Calculations on TcAs4 (Cc) with an optimally tuned hybrid (PBE-based, with a spin-orbit correction) yield an excess of the minimum direct energy gap over Eg as predicted by the optimally tuned hybrid of 0.44 eV. Calculations on ZrYLiON2 (Imm2) with r2SCAN+rVV10 yield a volume of 12.6 A^3/atom. With DFT-HSE06, we obtain for V5Tc5O24 (P1) a net spin moment of 0.00 μ_B/atom. With DFT-r2SCAN, we obtain for AuScHfO5 (P21) a ΔEf of -2.66 eV atom⁻¹. Calculations on a (10-14)-oriented surface of ordered Ta0.5Nb0.5C (R-3m) with DFT-r2SCAN yield a surface formation energy of 1.62 J m-2. With PBEsol+DMFT at 600 K with a fixed double counting, we obtain for β-Ti2Se a percentage of magnetic-ion-derived states at the poorer edge of the DMFT gap Eg, reported as 0 if Eg is zero or set by a wide band of 0.00 %. With r2SCAN+DMFT at 600 K with a fixed double counting, paramagnetic, we obtain for NbMn2C2 (P-3) (double counting: fixed, bands: r2scan, kelvin: 600) a DMFT bandgap Eg in the PM phase of 0.0 eV, a largest PM-state long-lived site magnetic moment along one axis calculated with DMFT of 0.84 Bohr magnetons and a largest single-axis instantaneous local moment from dynamical mean-field theory of 2.11 Bohr magnetons. With r2SCAN+rVV10, we obtain for InZnTe (Pmm2) a ρ of 6.05 g cm⁻³, an energy above the lowest-energy combination of other phases of 103 meV/atom, a cohesive energy Ec of 2.53 eV atom⁻¹ and a N(EF) of 0.23 per eV per atom. With DFT-r2SCAN, we obtain for ZnNi5 (P63/mcm) a maximum local moment m_max of 0.63 Bohr magnetons, a magnetisation μ0M of 0.48 T, a magnitude of the spin polarisation P at the Fermi energy of 64 % and a magnetic energy difference ΔE = E_other − EFM (lowest-energy other order) of 32 meV per magnetic atom. With PBE0, we obtain for Rb3LaF6 (P21/c) a calculated band gap Eg of 8.76 eV. Calculations on Ag2CuPO4 (Cc) with r2SCAN+rVV10 yield a ΔEf of -1.26 eV atom⁻¹. Calculations on Cu3AsP (I4mm) with r2SCAN+rVV10 yield a ΔEf of 0.04 eV atom⁻¹. With DFT-r2SCAN, we obtain for MoMgBaO5 (P212121) a ρ of 4.60 g cm⁻³, an energy above the lowest-energy combination of other phases of 87 meV/atom and a cohesive energy Ec of 5.67 eV atom⁻¹. Calculations on Ni2NbHf (C2/m) with DFT-r2SCAN yield a ΔEf of -0.30 eV atom⁻¹. With r2SCAN+rVV10, we obtain for ScIn3S6 (R3) a volume of 21.8 A^3/atom. In experiments on Mg3As2 (phase not stated), the formation enthalpy is -371.5 kJ/mol (298 K). With the RPA on formation and cohesion (on r2SCAN's orbitals), we obtain for trigonal Mg3As2 a formation energy from exact exchange plus RPA correlation (EXX+RPA) of -0.77 eV atom⁻¹ and an E_coh (RPA) of 2.72 eV atom⁻¹. With DFT-HSE06, we obtain for AuMg2F6 (P42/mnm) a calculated Eg^dir of 2.61 eV. In the lab, MnCaO3 (Pnma) shows an optical gap of 1.55 eV (at room temperature, from the onset of optical conductivity). Calculations on MnCaO3 (Pnma) with r2SCAN+U yield a calculated Eg^dir of 1.62 eV. With r2SCAN+U, we obtain for RuCuLaSrO6 (Pc) a volume of 12.3 A^3/atom. Calculations on BeZnSi2N4 (I-4) with DFT-HSE06 yield a calculated Eg^dir of 4.97 eV. With DFT-r2SCAN, we obtain for GaMg6LiO8 (P4/mmm) a ρ of 3.96 g cm⁻³, an energy above the lowest-energy combination of other phases of 44 meV/atom and a cohesive energy Ec of 5.08 eV atom⁻¹. As measured, Fe4MnSiB2 (alloy, tetragonal Cr5B3 type, I4/mcm) has a saturation moment per atom of 1.065 μB (5 K, SQUID magnetometry). With DFT-r2SCAN, we obtain for Fe4MnSiB2 (I4/mcm) a net spin moment of 1.38 μ_B/atom. Calculations on SnZrHfO5 (P21/c) with r2SCAN+rVV10 yield a ρ of 7.25 g cm⁻³, an energy above the lowest-energy combination of other phases of 109 meV/atom and a cohesive energy Ec of 6.93 eV atom⁻¹. With DFT-r2SCAN, we obtain for Ga4CrGe (P2221) a ρ of 5.98 g cm⁻³, an energy above the lowest-energy combination of other phases of 62 meV/atom, a cohesive energy Ec of 3.15 eV atom⁻¹ and a N(EF) of 0.15 per eV per atom.